Q: What does rSCAN give for NbRu2Ti intermetallic (Fm-3m, No. 225)?
A: The average electron speed at the Fermi level is 3.473 10⁵ m/s.

Task: estimate the HSE06@PBE result for beta-trilithium phosphate (Pmn21, No. 31) (+1.5% biaxial strain parallel to (100), zero out-of-plane strain).
Answer: theoretical min. direct gap 7.576 eV
In the lab, unstrained Li3PO4 (Pnma) shows an optical gap of 8.37 eV (single crystal, 78 K, optical absorption edge at K = 100 cm-1).

Q: What does GFN1-xTB (tight binding) give for the molybdenum niobium sulfide MoNbS4 (P-6m2, No. 187) (+2.4% biaxial strain parallel to (0001), zero out-of-plane strain)?
A: The theoretical band gap is 0.00 eV.

Q: What does PBEsol give for VPdGe (P4/nmm)?
A: The mean density of states in a window of roughly ±0.2 eV centred on E_F is 0.919 states/eV per atom.

Q: What does r²SCAN give for Pt2NiAg2Cu7 intermetallic (Pmmm, No. 47) (remark: doubtful: it includes the strain energy of another functional's geometry)?
A: The formation energy is -0.01 eV/atom.

Q: What does PBE give for Nb6CP5 (P2/m) (at 9 GPa)?
A: The mean density of states in a window of roughly ±0.4 eV centred on E_F is 0.550 states/eV per atom.

Task: estimate the LDA result for wurtzite zinc(II) sulfide (P63mc, No. 186).
Answer: V/N 18.7 Å^3/atom
As measured, it has a volume of 19.81 Å³/atom (diffraction).

Task: estimate the r²SCAN result for the lead hafnium titanium oxide Pb3HfTi2O9 (Pm, No. 6) (remark: doubtful).
Answer: CBM effective mass 1.15 m_0

Task: estimate the PBE result for the indium gallium cadmium oxide InGaCdO4 (R3m, No. 160).
Answer: V/N 13.5 Å^3/atom

Task: estimate the PBE+D3(BJ) result for gamma-indium monoselenide ([0001] axis strained uniaxially by +1%).
Answer: theoretical band gap 0.36 eV
As measured, unstrained InSe (γ, R3m) has a band gap of 1.26 eV (single crystal, 300 K, direct).

Task: estimate the PBE result for the thulium chromium antimonide TmCr6Sb6 (Cmcm, No. 63).
Answer: formation energy 0.05 eV/atom

Task: estimate the PBEsol result for ordered TiSi0.5Ge0.5N2O (P1, No. 1) (+0.5% isotropic strain within the (001) plane) (remark: doubtful).
Answer: m_h* (harmonic average over directions) 1.749 m_0